crystal	symmetry	system	theory	remark	result	experimental value
Bi2InGaO6	P-6m2	-	MACE-MPA-0 (machine-learned potential)	without LO-TO splitting	highest optical phonon frequency at Γ 594 cm-1	-
Ge	No. 206	-	DFT-r2SCAN	-	D_calc 5.706 g cm⁻³; ⟨d_NN⟩ 2.430 Å; lattice parameter along the a axis 6.967 Å; Ge-site bond length averaged over the 4 nearest neighbours 2.490 Å	density 5846 kg/m³ (δ, cubic, metastable, decompressed from high pressure), a = 6.932 Å
NbScBa2O6	No. 123	uniaxial strain ∥ [110]: +2%	DFT-HSE06	-	computed bandgap energy 1.66 eV	-
TiVS4	P-3m1	on the lattice of TiSnS4	PBE+D3(BJ)	-	⟨d_NN⟩ 2.441 Å; V-site bond length averaged over the 6 nearest neighbours 2.428 Å	-
Y2Co2AlAs	P4mm	-	PET-OMat-S (machine-learned potential)	-	c44 44.19 GPa	-
R8 Si	No. 148	P = 7.5 GPa	RPBE	-	volume 17.1 Å³ per atom	Si (Fd-3m) at ambient pressure: volume 20.02 Å³/atom (diffraction)
Ge2S2TeSe	No. 156	-	optB88-vdW	-	ΔH_f -0.17 eV/atom	-
NaH	Fm-3m	-	DFT-r2SCAN	-	volume 13.8 Å³ per atom	volume 14.53 Å³/atom (diffraction)
ReSSe	No. 187	-	optB88-vdW	doubtful: it includes the strain energy of another functional's geometry	ΔH_f -0.24 eV/atom	-
Hf3ZrSe8	P-1	-	PET-MAD-S 1.6+D3(BJ) (machine-learned potential)	-	volume 25.2 Å³ per atom	-
MoTiSr2O6	No. 225	-	PBEsol+U	-	DOS near E_F (about ±0.2 eV) 0.338 states/eV per atom	-
GeWTe3	-	nanosheet, in the unit cell of GeCrTe3	DFT-PBE	-	IP 4.35 eV	-
CsGeI2Br	No. 47	-	GW (G0W0@PBE)	-	computed E_g^dir 2.664 eV	-
calcite-type GaBO3	No. 167	-	HSEsol	-	computed bandgap energy 6.14 eV	-
24R-SiC	-	-	DFT (LDA)	-	computed E_g^dir 2.795 eV	SiC (3C, F-43m): smallest direct gap 6.0 eV (298 K)
ZnSiN2	No. 156	-	DFT-r2SCAN	-	electron effective mass m* 0.22 m₀	-
Cs6TiCrO7	Pc	-	PBE+U	-	ΔH_f -2.20 eV/atom	-
Cu	Fm-3m	-	DFT-r2SCAN	-	c44 91.55 GPa; Poisson's ratio from the Hill-averaged bulk and shear moduli 0.342; longitudinal wave speed c_L in a polycrystal 5.098 km/s; isotropic aggregate V_S 2.498 km/s; θ_D from the mean sound velocity 370.7 K	C44 75.4 GPa (fcc), Poisson's ratio 0.36 (298 K), longitudinal speed of sound 5010 m/s, or 5.01 km/s (298 K, rolled), transverse speed of sound 2.325 km/s (polycrystal, 295 K), Debye temperature 315 K (fcc, 298 K)
Zn6SSe5	No. 146	-	DFT-r2SCAN	-	ΔH_f -0.86 eV/atom	-
RbK3V2O6	P63/mcm	-	PBE+U	-	volume 14.6 Å³ per atom	-
Zn2CdS2Te	No. 156	(11-20) biaxial strain, ε = -1%	Stillinger-Weber (force field)	-	strain energy per atom 2.123 meV atom⁻¹; half-trace of the in-plane stress tensor (compression negative) -1.424 GPa	-
WCrN2	No. 164	uniaxial strain ∥ [0001]: +2%	DFT-PBEsol	doubtful	DOS near E_F (about ±0.2 eV) 0.660 states/eV per atom; average v_F 4.642 10⁵ m/s; strain energy per atom 7.998 meV atom⁻¹; uniaxial stress σ (positive in tension) 14.08 GPa	-
SnTiCa2O6	No. 25	-	DFT-HSE06	-	computed bandgap energy 4.29 eV	-
CsNaPb2F6	R3	-	DFT-PBE	-	θ_D from the mean sound velocity 170.2 K	-